Calculated properties

B2 AgMg (space group Pm-3m) by r2SCAN (remark: without LO-TO splitting) -> highest optical phonon frequency at Γ 206 cm^-1
Li3Ag (space group Fm-3m, No. 225) by PBE+D3 (remark: without LO-TO splitting) -> highest optical phonon frequency at Γ 387 cm^-1
AuBiP2O7 (space group C2) by MACE-MPA-0 (machine-learned potential) (remark: without LO-TO splitting) -> highest optical phonon frequency at Γ 1019 cm^-1
ordered AgGa1.75Al0.25 (space group Amm2, No. 38) by PET-OMat-S (machine-learned potential) (remark: without LO-TO splitting) -> highest optical phonon frequency at Γ 215 cm^-1
ordered GaSe0.5S0.5, 2D sheet, biaxial strain ε∥ = +2% by CHGNet 0.3.0 (machine-learned potential) (remark: without LO-TO splitting) -> highest optical phonon frequency at Γ 207 cm^-1
rock-salt InSb (space group Fm-3m) by PET-MAD-S 1.6 (machine-learned potential) (remark: without LO-TO splitting) -> highest optical phonon frequency at Γ 97 cm^-1; vs experiment: InSb (F-43m): highest zone-centre phonon = 184.8 cm⁻¹
AlLuO3 (space group P3m1, No. 156) by PBE (remark: without LO-TO splitting) -> highest optical phonon frequency at Γ 767 cm^-1
HfSSe, sheet by PBE (remark: without LO-TO splitting) -> highest optical phonon frequency at Γ 302 cm^-1